Formula & Space group & Case & Theory & Remark & Maximum zone-center phonon frequency (no LO-TO splitting) [1/cm] & experimental value \\
\hline
Mo3Pd2 & I4/mmm, No. 139 & - & PET-OMAD-S (machine-learned potential) & without LO-TO splitting & 245 & - \\
Zr6CrAs2 & P-62m, No. 189 & - & SevenNet-0 (machine-learned potential) & without LO-TO splitting & 186 & - \\
tetragonal MgF2 & - & biaxially strained by -3% in the (001) plane & optB88-vdW & doubtful: the differences between the cells may be largely numerical noise or rounding; without LO-TO splitting & 540 & unstrained MgF2 (P42/mnm): highest zone-centre phonon 515 cm⁻¹ (polarized Raman scattering at room temperature) \\
HfSiO4 & F-43m, No. 216 & uniaxial strain ∥ [110]: -1.2% & DFT-r2SCAN & without LO-TO splitting & 1089 & unstrained HfSiO4 (I41/amd): highest zone-centre phonon 1018 cm⁻¹ (Raman spectroscopy) \\
In6O & R-3m, No. 166 & - & MACE-MPA-0 (machine-learned potential) & without LO-TO splitting & 417 & - \\
CsIrS2 & R3m, No. 160 & - & DFT-PBEsol & without LO-TO splitting & 340 & - \\
TmNiGe & P63/mmc, No. 194 & - & SevenNet-l3i5 (machine-learned potential) & without LO-TO splitting & 227 & - \\
La3Li3Bi4 & I-43d, No. 220 & - & MACE-MPA-0 (machine-learned potential) & without LO-TO splitting & 380 & - \\
BaSrRu2Rh4In8 & P2/m, No. 10 & - & DFT-PBEsol & without LO-TO splitting & 221 & - \\
LiScNiSi & F-43m, No. 216 & - & B3LYP & without LO-TO splitting & 431 & - \\
MgTiNi4 & F-43m, No. 216 & - & EAM (force field) & without LO-TO splitting & 348 & - \\
BaCaPd2Si2 & P4mm, No. 99 & - & MACE-MPA-0 (machine-learned potential) & without LO-TO splitting & 248 & - \\
Hg4SnSe2Te3 & R-3m, No. 166 & - & PET-OMat-S (machine-learned potential) & without LO-TO splitting & 124 & - \\
Pt3Cu5 & I-4m2, No. 119 & - & PET-OMat-S (machine-learned potential) & without LO-TO splitting & 223 & - \\
V6MoRu & P4/mmm & - & SevenNet-0 (machine-learned potential) & without LO-TO splitting & 242 & - \\
CaLaAlS4 & P21/m, No. 11 & - & PET-MAD-S 1.6 (machine-learned potential) & without LO-TO splitting & 487 & - \\
Hf3Rh & Cmcm & - & DFT-HSE06 & without LO-TO splitting & 167 & - \\
Na2MgH4 & I4/mmm, No. 139 & - & DFT-HSE06 & without LO-TO splitting & 1501 & - \\
Cu2RhF6 & R-3 & - & rVV10 & without LO-TO splitting & 487 & - \\
CsLiTeSe & P3m1, No. 156 & - & PET-OMat-S (machine-learned potential) & without LO-TO splitting & 236 & - \\
In7GaAs5Sb3 & R3m, No. 160 & - & DFT-PBEsol & without LO-TO splitting & 241 & - \\
Ti4N & Cmce, No. 64 & - & MACE-MPA-0 (machine-learned potential) & without LO-TO splitting & 534 & - \\
Mn4Si7 & P-4c2, No. 116 & uniaxial strain ∥ [001]: -0.8% & DFT-PBEsol & without LO-TO splitting & 544 & - \\
MoP & P63/mmc, No. 194 & biaxially strained by -1% in the (0001) plane & PET-OMat-S (machine-learned potential) & without LO-TO splitting & 454 & unstrained MoP (P-6m2): highest zone-centre phonon 409 cm⁻¹ (single crystal, Raman at room temperature) \\